| Formula | Symmetry | Functional | Calculated E_g (with SOC) [eV] | observed |
|---|---|---|---|---|
| EuGdAuTe₃ | No. 11 | r²SCAN+rVV10 | 0.00 | - |
| Y₄IrGe₃ | No. 25 | r2SCAN | 0.00 | - |
| Mg₂Pt₉In | No. 123 | r2SCAN | 0.00 | - |
| PtSbS | No. 198 | HSE06 | 0.00 | band gap = 0 eV (a metal, no gap) |
| SrAuIn | No. 187 | r2SCAN | 0.00 | - |
| ordered Hf₂Ga₀.₅Al₀.₅N | No. 187 | r2SCAN | 0.00 | - |
| Hf5Co4Pd | P4/mmm | r2SCAN | 0.00 | - |
| YbMgSi | No. 62 | r2SCAN | 0.00 | - |
| V₅Mo₄Re | No. 123 | r2SCAN | 0.00 | - |
| SrCu₄Bi | No. 216 | r2SCAN | 0.00 | - |
| Ni₂RhTe₂ | No. 11 | r2SCAN | 0.00 | - |
| HfNiGe | No. 62 | HSE06 | 0.00 | - |